First-principles data

At the LDA level, a neutral Te vacancy (site 3 of 5) in W3MoS3Te5 [P1] (24-atom cell, from the pure elements) (remark: doubtful: it includes the strain energy of another functional's geometry) shows a defect formation energy of 2.75 eV. Experimentally, InBi (P4/nmm) has a volume of 29.88 Å³/atom (diffraction). At the PBEsol level, InBi [P-6m2, #187] shows a V/N of 28.3 Å^3/atom.